Simulation summary

Crystal & Symmetry & Case & Theory & Remark & Result & experimental value \\
\hline
magnesia (MgO) & - & (001)-plane biaxial strain: +3%, cell clamped out of plane & DFT-PBEsol & - & wavenumber of the lowest-lying optical phonon at the Brillouin zone centre (negative if imaginary) 304.4 1/cm; mean clamped-ion dielectric constant 3.246; isotropically averaged refractive index n(λ → ∞) 1.802; birefringence (n_e − n_o) -0.019 & unstrained MgO (Fm-3m): electronic permittivity 2.95 (table mostly at 300 K); unstrained MgO (periclase, Fm-3m): refractive index 1.735 (at 589 nm) \\
HfZrSnSe6 & P3m1 & - & PET-OMat-S+D3(BJ) (machine-learned potential) & - & bulk modulus B_0 38 GPa & - \\
tetragonal CoFe4MnNi2 & P4/mmm & - & MACE-MPA-0 (machine-learned potential) & - & formation enthalpy 0.1 eV atom⁻¹ & - \\
Na2Li2TeSe & R3m & - & DFT-r2SCAN & - & conduction-band effective mass 0.28 m₀ & - \\
WMoN2 & Pmm2 & +3% biaxial strain in the (010) plane & DFT-PBEsol & - & DOS at the Fermi level 0.566 states/eV per atom; average Fermi velocity 4.946 10⁵ m/s & - \\
tetragonal ordered Ge0.25Si0.75 & P-4m2 & - & DFT-PBE & - & atomic volume 21 Å³ per atom & - \\
Ba3SnTi2O9 & Cmmm & - & PBE+U & doubtful & conduction-band effective mass 1.47 m₀ & - \\
hexagonal AsBrIn2 & P-6m2 & - & MS2 & doubtful: it includes the strain energy of another functional's geometry & formation enthalpy -0.1 eV atom⁻¹ & - \\
trigonal ordered Ga0.75In0.25N & P3m1 & - & GW (G₀W₀@PBE) & - & calculated lowest direct band-gap energy E_dir 1.508 eV & Ga0.75In0.25N (alloy, P63mc): band gap 2.55 eV (film, 105 nm, 295 K, optical transmission) \\
tetragonal AlNb & P4/mmm & - & DFT-PBE & - & elastic stiffness constant C44 104.9 GPa & - \\
Hf5NiSn3 & P63/mcm & - & DFT-PBE & - & formation enthalpy -0.4 eV atom⁻¹ & - \\
orthorhombic CoNi3Si8 & Pmmm & +1.5% equibiaxial strain in (001) & GFN1-xTB (tight binding) & - & strain-induced change in total energy 2.286 meV per atom; mean in-plane normal stress in the tension-positive convention 1.806 GPa & - \\